Task: estimate the DFT (PBEsol) result for Y5LuRu4Ni2 in I4/mmm.
Answer: energy of formation -0.3 eV per atom

Task: estimate the DFT-LDA result for BaPdSi3(100) surface in I4mm (6.6 Å thick layer) (remark: doubtful: it includes the strain energy of another functional's geometry).
Answer: surface energy 1.0 J/m²

Q: What does HSE06 hybrid DFT give for Hf3V3Ag4 in Amm2?
A: The computed band gap is 0.0 eV.

Task: estimate the HSE12 result for the (110) surface of Cu2HgGeSe2Te2 in Fmm2 (6.0 Å film).
Answer: computed band gap 1.5 eV

Q: What does WC give for the (11-20) surface of Y2SSeH2 in P-3m1 (7.5 Å film)?
A: The ionization potential is 5.1 eV.

Task: estimate the r2SCAN meta-GGA result for Br_S (site 1 of 3) in Cd5S6Zn in P31m (1 of 18 replaced) (remark: doubtful).
Answer: substitution energy 1.2 eV

Task: estimate the r2SCAN meta-GGA result for CuMnSe3Sr(010) surface in P2_1/m (5.9 Å thick layer).
Answer: density of states within about 0.2 eV of the Fermi level 0.219 states/eV per atom, spin polarisation near the Fermi level 96.27 % and largest spin moment on one atom 4.130 μB

Task: estimate the HSEsol result for V_Te^{×} (site 3 of 3) in Cd5HgSe3Te3 in P3m1 (36 atoms/cell).
Answer: computed widest gap near the Fermi level 0.694 eV and computed gap between filled and empty levels 0.694 eV

Task: estimate the r2SCAN meta-GGA result for ordered Hf0.5Zr0.5Ge in Pmc2_1.
Answer: density of states within about 0.2 eV of the Fermi level 0.196 states/eV per atom

Q: What does HSE06 hybrid DFT give for RuSc2Zn2(110) surface in I4/mmm (6.8 Å thick layer) (remark: doubtful: it includes the strain energy of another functional's geometry)?
A: The surface energy is 1.5 J/m².

Q: What does HSE06 hybrid DFT give for B3Ca4LaO10 in Cm?
A: The lattice constant a is 8.156 Å, the lattice constant b is 16.08 Å, the lattice constant c is 3.633 Å and the β of the conventional cell is 101.5 °.
In experiments on B3Ca4LaO10 (Cm), a = 8.168, b = 16.081, c = 3.63 Å (X-ray diffraction, on the paper's own axes).

Q: What does r2SCAN meta-GGA give for P_Ga in AsGa (1 of 16 replaced)?
A: The substitution energy is 2.9 eV.

Q: What does r2SCAN meta-GGA give for Co6FePd(11-20) surface in P3m1 (3.8 Å thick layer)?
A: The density of states within about 0.2 eV of the Fermi level is 0.727 states/eV per atom, the spin polarisation near the Fermi level is -69.73 % and the largest spin moment on one atom is 3.183 μB.

Task: estimate the r2SCAN meta-GGA result for the (110) surface of YLuS3 in Cmcm (10.7 Å film).
Answer: electron affinity 4.3 eV

Task: estimate the r2SCAN meta-GGA result for the (0001) surface of CdSb2 in P-3m1 (16.4 Å film).
Answer: work function 5.2 eV

Q: What does DFT (PBEsol) give for Ti_Nb^{×} in Al3NbTi2 in Cmmm (supercell size: 36 atoms, reference: pure elements)?
A: The defect formation energy is -0.2 eV.

Q: What does MACE-MPA-0 (machine-learned potential) give for Si_O (3-fold site) in O3SnSr in Imma (1 of 18 replaced)?
A: The substitution energy is 7.3 eV.

Q: What does r2SCAN meta-GGA give for C2TiV(11-20) surface in P6_3/mmc (6.0 Å thick layer) (remark: doubtful: the cells may be in different spin or electronic states, so their differences needn't come from the stated change)?
A: The density of states within about 0.2 eV of the Fermi level is 0.659 states/eV per atom.

Task: estimate the DFT (PBEsol) result for wolframite-type MgO4W(001) surface in P2/c (9.9 Å thick layer).
Answer: ionization potential 7.2 eV

Q: What does DFT (PBEsol) give for NO2Tl(10-10) surface in P3_121 (11.1 Å thick layer)?
A: The ionization potential is 5.2 eV.

Task: estimate the HISS result for Se_S^{×} (site 1 of 3) in ordered PbSnS1.5Se0.5 in P4mm (32 atoms/cell).
Answer: computed gap between filled and empty levels 0.344 eV

Task: estimate the SOGGA result for InO4W in C2/m.
Answer: energy of formation -1.9 eV per atom

Q: What does WC give for Y3RhAg2Ga3 in P-62m?
A: The density of states within about 0.4 eV of the Fermi level is 0.771 states/eV per atom.

Q: What does HSE06 hybrid DFT give for wurtzite InN in P63mc?
A: The computed widest gap near the Fermi level is 0.693 eV and the computed gap between filled and empty levels is 0.693 eV.
Measurements on it find a band gap of 0.7 eV (300 K, direct).